Simulation summary

Task: estimate the PBEsol result for Hf<sub>2</sub>SiGeTe<sub>8</sub> in Pmmm.
Answer: cell volume per atom 30.1 Å³/atom

Q: What does vdW-DF-cx give for ZrCuPb<sub>2</sub> in P4/nmm?
A: The cell volume per atom is 21.5 Å³/atom.

Task: estimate the LDA result for purple plague (AuAl<sub>2</sub>) in Fm-3m.
Answer: electronic DOS in a window of about ±0.2 eV centered on the Fermi energy 0.303 states/eV per atom and mean Fermi velocity ⟨v<sub>F</sub>⟩ 10.93 10⁵ m/s

Task: estimate the PBE result for cubic BaZrO<sub>3</sub> in Pm-3m (+2% equibiaxial strain in (111)).
Answer: lowest zone-center optical phonon frequency (negative if imaginary) 62.57 1/cm, average ε<sub>∞</sub> 4.884, long-wavelength refractive index n<sub>∞</sub> averaged over polarisation directions 2.210 and n<sub>e</sub> − n<sub>o</sub> -0.024
Experimentally, unstrained BaZrO3 (Pm-3m) has an electronic permittivity of 4.

Q: What does SevenNet-0 (machine-learned potential) give for PbBi in P4/mmm (at the lattice parameters of NaBi)?
A: The K<sub>0</sub> is 69 GPa.

Task: estimate the LDA result for NiPt in R-3m (-1% equibiaxial strain in (0001)).
Answer: electronic DOS in a window of about ±0.2 eV centered on the Fermi energy 1.623 states/eV per atom, mean Fermi velocity ⟨v<sub>F</sub>⟩ 3.160 10⁵ m/s, degree of spin polarisation around E<sub>F</sub> -65.81 % and largest atomic spin magnetic moment 0.754 μB
When unstrained Ni0.5Pt0.5 (alloy, Fm-3m) is measured, the ordered moment is 0.28 μB (for Ni, magnetic diffuse neutron scattering).

Task: estimate the PET-OMat-S (machine-learned potential) result for GaAlO<sub>3</sub> in R3c (+2.4% equibiaxial strain in (0001)).
Answer: cell volume per atom 9.7 Å³/atom

Q: What does PBEsol give for Sr<sub>2</sub>HfTiO<sub>6</sub> in Pmm2?
A: The a is 4.011 angstrom, the lattice parameter b is 7.932 angstrom, the c-axis lattice parameter is 4.058 angstrom, the ρ is 6.400 g cm⁻³, the avg. NN distance r<sub>NN</sub> is 2.087 angstrom and the shortest Sr–neighbor distance in the first coordination shell is 2.675 angstrom.

Task: estimate the PBEsol result for Na<sub>3</sub>As in Fm-3m (remark: without LO-TO splitting).
Answer: highest Γ-point phonon frequency 180 1/cm

Task: estimate the PBEsol result for Mg<sub>2</sub>Co<sub>3</sub>Ni<sub>3</sub>C<sub>2</sub> in P4mm.
Answer: electronic DOS in a window of about ±0.2 eV centered on the Fermi energy 0.680 states/eV per atom and relative energy vs. Pmmm ordering 5.660 meV atom⁻¹

Task: estimate the PBE+D3(BJ) result for 1T-HfS2 in P-3m1 (-1% biaxial strain in the (0001) plane).
Answer: (0001) out-of-plane strain 0.357 %

Q: What does r2SCAN give for ErTiC<sub>4</sub> in Pmmm (at the lattice parameters of ErHfC<sub>4</sub>)?
A: The electronic DOS in a window of about ±0.2 eV centered on the Fermi energy is 0.510 states/eV per atom, the degree of spin polarisation around E<sub>F</sub> is -44.45 % and the largest atomic spin magnetic moment is 2.707 μB.

Q: What does PBEsol give for InSn in P6<sub>3</sub>/mmc (+1% equibiaxial strain in (11-20)) (remark: without LO-TO splitting)?
A: The highest Γ-point phonon frequency is 126 1/cm.

Task: estimate the WC result for CaMgAsI in Pmm2.
Answer: lowest zone-center optical phonon frequency (negative if imaginary) 19.36 1/cm

Task: estimate the optB88-vdW result for PtNiGeSi in Pm.
Answer: cell volume per atom 14.8 Å³/atom

Q: What does PBEsol give for GaAlSe<sub>3</sub> in Cm?
A: The a is 16.17 angstrom, the lattice parameter b is 3.801 angstrom, the c-axis lattice parameter is 7.372 angstrom, the ρ is 5.021 g cm⁻³, the avg. NN distance r<sub>NN</sub> is 2.440 angstrom and the conventional unit cell angle β is 103.0 degrees.

Q: What does r2SCAN+D3(BJ) give for δ-MoN in P6<sub>3</sub>mc?
A: The cell volume per atom is 10.0 Å³/atom.
In experiments on it, the volume is 10.01 Å³/atom (diffraction).

Q: What does PBEsol give for RuCoAl<sub>2</sub> in P4/mmm (67% unlike-species pairs, P4/mmm ordering) (remark: doubtful)?
A: The electronic DOS in a window of about ±0.4 eV centered on the Fermi energy is 0.561 states/eV per atom.

Task: estimate the MACE-MPA-0 (machine-learned potential) result for K<sub>2</sub>TeBrF<sub>6</sub> in Fm-3m (pressurized to 2 GPa).
Answer: cell volume per atom 21.4 Å³/atom

Task: estimate the rev-vdW-DF2 result for WSnTe4 in P3m1 (at 4.5 GPa) (remark: doubtful: the result may have an error that comes from the set-up or the analysis).
Answer: electronic DOS in a window of about ±0.2 eV centered on the Fermi energy 0.580 states/eV per atom

Q: What does LDA give for InGaO<sub>3</sub> in R32?
A: The calculated direct band gap is 2.001 eV.
In the lab, InGaO3 (β-Ga2O3 type, C2/m) shows a band gap of 3.3 eV (approximate).

Task: estimate the PBE result for Ga<sub>2</sub>AlSb<sub>3</sub> in Imm2.
Answer: K<sub>0</sub> 46 GPa

Q: What does r2SCAN+D3(BJ) give for Na in Im-3m (at 4 GPa)?
A: The cell volume per atom is 26.8 Å³/atom.
In the lab, Na (Im-3m) at ambient pressure shows a volume of 39.49 Å³/atom (293 K, diffraction).

Task: estimate the GFN1-xTB (tight binding) result for NbW3S8 in Pmm2 (-2.4% uniaxial strain along [001]).
Answer: cell volume per atom 16.6 Å³/atom

Q: What does rev-vdW-DF2 give for Mo<sub>4</sub>SSe<sub>7</sub> in Pm (+1.5% (001) biaxial strain, out-of-plane dimension fixed)?
A: The directional harmonic mean hole mass ⟨1/m<sub>h</sub>*⟩⁻¹ is 0.907 m_e, the elastic strain energy is 5.868 meV atom⁻¹ and the average in-plane stress (tensile positive) is 3.176 GPa.

Q: What does PBEsol give for HfZrWMo3 in R3m (+3% biaxial strain in the (0001) plane)?
A: The electronic DOS in a window of about ±0.2 eV centered on the Fermi energy is 0.525 states/eV per atom, the elastic strain energy is 28.32 meV atom⁻¹ and the average in-plane stress (tensile positive) is 8.267 GPa.

Task: estimate the r2SCAN result for Heusler Co2FeGe in Fm-3m.
Answer: cell volume per atom 11.6 Å³/atom

Q: What does PET-OMAD-S+D3(BJ) (machine-learned potential) give for HfSSe in P3m1 (ε_[11-20] = -1%, uniaxial)?
A: The elastic strain energy is 0.843 meV atom⁻¹ and the tension-positive uniaxial stress is -1.207 GPa.

Q: What does rev-vdW-DF2 give for S in P3<sub>2</sub>21?
A: The directional harmonic mean hole mass ⟨1/m<sub>h</sub>*⟩⁻¹ is 1.529 m_e.

Q: What does PBEsol give for V<sub>2</sub>O<sub>5</sub> in Cmmm (at the lattice parameters of Ta<sub>2</sub>O<sub>5</sub>)?
A: The avg. NN distance r<sub>NN</sub> is 1.896 angstrom and the average of the 6 shortest interatomic distances from the V site is 2.006 angstrom.

Task: estimate the SCAN result for CuIn2Te4 in I-4 (+2% biaxial strain in the (100) plane, other dimensions held).
Answer: electronic DOS in a window of about ±0.2 eV centered on the Fermi energy 0.535 states/eV per atom

Task: estimate the PBE result for rock-salt GeSe in Fm-3m.
Answer: Voigt–Reuss–Hill shear modulus 44.13 GPa, Young's modulus E in the Hill approximation 106.0 GPa, C11 161.2 GPa, C12 8.04 GPa and C44 30.00 GPa